MS1 predicts that SnInCu2 in Pmmn, No. 59 (started as P21/m) (remark: doubtful: it includes the strain energy of another functional's geometry) has a formation energy of -0.05 eV atom⁻¹. Experimentally, Te (P3121) at ambient pressure has a volume of 33.94 Å³/atom (diffraction). HSE predicts that Te in R-3, No. 148 (at 0.5 GPa) has a V/N of 35.6 Å^3/atom. GGA-PBEsol gives Pd2Mo in I4/mmm, No. 139 an electronic DOS in a window of about ±0.4 eV centered on the Fermi energy of 0.753 states/eV per atom. PET-MAD-S 1.6 (machine-learned potential) predicts that BiNi9Sb2O3 in P-3m1, No. 164 (+3.6% shear strain between [0001] and [1-100]) has an energy relative to the unstrained structure of 1.461 meV/atom and a stress in shear of 0.992 GPa. rev-vdW-DF2 predicts that W3MoTe8 in Imm2, No. 44 has a V/N of 25.4 Å^3/atom. r²SCAN predicts that MoAl3C4 in R-3m, No. 166 has a stiffness matrix element C33 of 445.6 GPa, a stiffness matrix element C44 of 98.42 GPa, a νH of 0.298, a polycrystalline longitudinal sound velocity of 8.842 km/s, a transverse wave speed cT in a polycrystalline solid of 4.744 km/s and a Debye temperature derived from elastic moduli of 737.9 K. When CdPo (F-43m) is measured, the volume is 37.01 Å³/atom (diffraction). GGA-PBEsol predicts that CdPo in F-43m, No. 216 has a V/N of 37.4 Å^3/atom. GGA-PBEsol gives Fe4ZrHf3 in P4/mmm, No. 123 an electronic DOS in a window of about ±0.2 eV centered on the Fermi energy of 0.462 states/eV per atom. r²SCAN gives PbSnCs2Se6 in P1, No. 1 (-2% biaxial strain in the (001) plane) a longest center-to-vertex distance in the Se coordination polyhedron of 2.798 angstrom. PET-OMat-S (machine-learned potential) predicts that TiMnF6 in P-1, No. 2 (-1% biaxial strain in the (010) plane) has an energy relative to the unstrained structure of 0.422 meV/atom and a ⟨σ∥⟩ (tension positive) of -0.468 GPa. PBEsol+DMFT predicts that Co2NiCu4 in P1 has a largest long-lived d-shell local moment in the paramagnetic state of 1.138 μ_B, a largest instantaneous d-electron local moment of 1.672 μ_B and a m*/m_band of 2.958. r²SCAN predicts that SnNb2Ca2Ge in Cmcm, No. 63 (-0.5% uniaxial strain along [010]) has an electronic DOS in a window of about ±0.4 eV centered on the Fermi energy of 0.612 states/eV per atom, an energy relative to the unstrained structure of 0.166 meV/atom and a uniaxial normal stress (compression negative) of -0.439 GPa. SOGGA11 predicts that Al3InAsSb3 in Pmm2, No. 25 has a transverse wave speed cT in a polycrystalline solid of 2.005 km/s and a Debye temperature derived from elastic moduli of 218.5 K. GGA-PBEsol predicts that SnIn3Au12 in P4/mmm, No. 123 has a formation energy of -0.09 eV atom⁻¹. GGA-PBEsol predicts that Y3GeC in Pm-3m, No. 221 has a V/N of 21.6 Å^3/atom. GGA-PBEsol gives ZnPd2In in Fm-3m a V/N of 15.5 Å^3/atom.